DFT results

According to AM05, tetragonal Cs2PbClBr5 in No. 107 has an enthalpy of formation of -1.47 eV/atom.

According to HSE06, wurtzite CdO has a volume of 16.3 Å3/atom. When CdO (Fm-3m) is measured, the volume is 12.94 Å³/atom (diffraction).

At the optB88-vdW level, triclinic HfZrTiTeSe5 in No. 1 (constrained to the HfZrTiTeS5 lattice) shows a DOS near E_F (about ±0.2 eV) of 0.243 states/eV per atom.

At the HISS level, L12 NbRu3 (+2% uniaxial deformation along [001]) shows a DOS near E_F (about ±0.2 eV) of 0.870 states/eV per atom, an average v_F of 6.011 10⁵ m/s, an E_strained − E_unstrained of 5.079 meV atom⁻¹ and a uniaxial tensile stress (negative in compression) of 5.213 GPa.

According to WC, tetragonal K4H3F in No. 139 (pressure: 3 GPa) has a calculated E_gap of 3.53 eV.

At the r2SCAN level, hcp Au in No. 194 (-0.5% uniaxial deformation along [11-20]) shows a volume of 17.5 Å3/atom. Experiment gives unstrained Au (P63/mmc) a volume of 17.77 Å³/atom (diffraction).

According to HSE06, KRbLaAsSe4 in P2/m has a calculated direct gap E_g,dir of 2.094 eV.

According to PBEsol, tetragonal Co8B3C in No. 89 has a net spin moment of 0.59 μB/atom.

According to PET-OMAD-S (machine-learned potential), tetragonal Mg3Cu2Sn in No. 123 has an enthalpy of formation of -0.09 eV/atom.

According to PBEsol, rhombohedral CsInC2S6 in No. 148 (remark: doubtful) has a one-third of the trace of the high-frequency dielectric tensor of 5.703 and a n_avg (long-wavelength limit, mean over directions) of 2.388.

According to r2SCAN, cubic NbRuFe4 in No. 216 has a volume of 13.2 Å3/atom.

At the r2SCAN level, Pd2CuSn4 in R-3m (at 2 GPa) shows a calculated E_gap of 0.00 eV.